| Crystal | Space group | System | Theory | Remark | Result | experimental value |
|---|---|---|---|---|---|---|
| ordered Ta0.75Nb0.25CoGe | P-43m | under uniaxial strain of +1% in the [110] direction | rVV10 | - | average volume per atom 16 A^3/atom | - |
| Al2Si2S3O3 | P1 | - | SevenNet-0 (machine-learned potential) | - | bulk modulus B 66 GPa | - |
| RbNa2CuS2 | I4/mmm | - | HSE06 | - | theoretical E_g^dir 3.496 eV | - |
| CdPb3Ga4O10 | P1 | - | r2SCAN | - | lowest optical-branch frequency at the BZ center (negative for an imaginary mode) 38.89 1/cm; mean clamped-ion dielectric constant 4.484; static refractive index n(0) averaged over directions 2.118 | - |
| ZnAl2O4 spinel | Fd-3m | -2.25% uniaxial strain along [110] | PET-OMAD-S (machine-learned potential) | without LO-TO splitting | highest optical phonon frequency at Γ 756 1/cm | unstrained ZnAl2O4 (Fd-3m): highest zone-centre phonon = 758 cm⁻¹ (single crystal, Raman) |
| ordered In0.5Ga0.5S0.5Te0.25Se0.25 | Pm | - | DD-RSH-CAM | - | theoretical E_gap 1.7 eV | - |
| NbW4Mo | P3m1 | - | PBEsol | - | lowest optical-branch frequency at the BZ center (negative for an imaginary mode) 153.3 1/cm; basal-plane ρ_e-ph at 300 K 4.184 μΩ·cm; c-axis electron-phonon resistivity at 300 K 4.268 μΩ·cm; λ 0.231; electronic mean free path ℓ at 300 K 21.08 nm | - |
| Ba2ScO3 | Immm | under uniaxial strain of +1.5% in the [001] direction | rev-vdW-DF2 | - | theoretical E_gap 0.0 eV | - |